DFT results

When MgO (Fm-3m) is measured, the volume is 9.34 Å³/atom (diffraction). wurtzite MgO (P63mc) was studied in DFT-r2SCAN, where its V/N equals 11.7 Å³ per atom.

Within PET-MAD-S 1.6+D3(BJ) (machine-learned potential), Cd<sub>2</sub>Hg<sub>2</sub>SeTe<sub>3</sub> (Cm) is found to have an E<sub>form</sub> of -0.39 eV per atom.

Within vdW-DF-cx, Zn4SSe2Te (Pmm2) is found to have a calculated lowest direct bandgap of 1.221 eV.

ordered Cd<sub>0.5</sub>Hg<sub>0.5</sub>Se (P-4m2) was studied in DFT-PBE, where its V/N equals 30.2 Å³ per atom.

TaNiAl<sub>2</sub> (I4/mmm) (on the lattice of TaNiGa2) was studied in DFT-PBE, where its DOS within ~0.2 eV of E<sub>F</sub> equals 1.006 states/eV per atom, its average band velocity magnitude at E<sub>F</sub> equals 2.302 10⁵ m/s and its largest local magnetic moment (spin contribution) equals 0.000 μB.

Within DFT-PBE, a sheet of CrNbSe4 is found to have a DOS within ~0.2 eV of E<sub>F</sub> of 0.410 states/eV per atom, a degree of spin polarisation around E<sub>F</sub> of 10.06 % and a largest local magnetic moment (spin contribution) of 2.419 μB.

A sheet of GeSc2SeTe3 was studied in rVV10, where its average two-dimensional elastic modulus E<sub>2D</sub> equals 81.21 N/m.

Within DFT-HSE06, ordered WS<sub>1.25</sub>Te<sub>0.75</sub> (P3m1) is found to have a calculated band-gap energy of 0.00 eV.

CdZnV<sub>4</sub>O<sub>8</sub> (F-43m) was studied in SevenNet-l3i5 (machine-learned potential), where its bulk modulus K equals 145 GPa.

Within HSE06@PBE, ordered GaSe<sub>0.5</sub>S<sub>0.5</sub> (P6<sub>3</sub>mc) (+1% uniaxial strain along [1-100]) is found to have a calculated band-gap energy of 1.87 eV.

Within DFT-PBE, rhombohedral Al$_{2}$GaInO$_{6}$ (R3) (under uniaxial strain of +0.8% in the [0001] direction) is found to have a mean ε<sub>trans</sub> of -0.157 %.

Within WC, ZrHfGe<sub>2</sub>Si<sub>2</sub> (C2) (-2.25% uniaxial strain along [001], other dimensions held) is found to have a DOS within ~0.2 eV of E<sub>F</sub> of 0.305 states/eV per atom.